Simulation summary

1. wurtzite BeSe: PET-MAD-S 1.6 (machine-learned potential) volume 17 Å³ per atom
2. rutile GeO2: WC volume 10 Å³ per atom [experiment: volume 9.22 Å³/atom (diffraction)]